Calculated properties

According to GGA-PBEsol, MgZnO2 [P3m1, #156] (-1% uniaxial strain along [0001]) has a theoretical smallest direct gap of 1.521 eV. When MgZnO2 (alloy, P63mc) is measured, the band gap is 4.5 eV (film).

According to GGA-PBEsol, hafnium titanate [I-4m2, #119] (-2% biaxial strain in the (100) plane) has a theoretical smallest direct gap of 2.419 eV.